{"formula": "ordered GeS0.8Se1.2", "sg": "P-3m1, trigonal", "case": "+3.6% biaxial strain in the (0001) plane", "xc": "rev-vdW-DF2", "volume [Å3/atom]": 22}
{"formula": "niobium-three-tin", "sg": "Pm-3m, cubic", "xc": "DFT-PBEsol", "volume [Å3/atom]": 18, "experiment": "Nb3Sn (Pm-3n): volume = 18.33 Å³/atom (diffraction)"}
{"formula": "BaAgFeF6", "sg": "P-31c", "xc": "DFT (r2SCAN)", "total magnetic moment per atom [Bohr magnetons per atom]": 0.6}
{"formula": "Ta3CN2", "sg": "C2/m", "xc": "rSCAN", "density of states N(E) averaged over approximately E_F ± 0.4 eV [states/eV per atom]": 0.342}
{"formula": "ScPb2BiO6", "sg": "Fm-3m", "case": "on the lattice of ScPb2TaO6", "xc": "DFT (LDA)", "electron effective mass m* [mₑ]": 0.35}
{"formula": "Al4 Cu1 Rh1", "sg": "P4/mmm, tetragonal", "case": "at 6 GPa", "xc": "MACE-MPA-0 (machine-learned potential)", "volume [Å3/atom]": 16}
{"formula": "NiCrO4", "sg": "Cmcm", "xc": "DFT (LDA)", "length of lattice vector a [Å]": 5.384, "b [Å]": 7.864, "c lattice constant [Å]": 5.933, "crystal density [g/cm³]": 4.619, "average nearest-neighbour interatomic distance [Å]": 1.693, "minimum distance from Ni to its nearest neighbors [Å]": 1.871, "experiment": "a = 5.482, b = 8.237, c = 6.147 Å (powder, X-ray diffraction, on the paper's own axes)"}
{"formula": "TiHfN2", "sg": "P3m1", "case": "on the lattice of TiMoN2", "xc": "DFT-PBEsol", "calculated energy band gap [eV]": 0.0}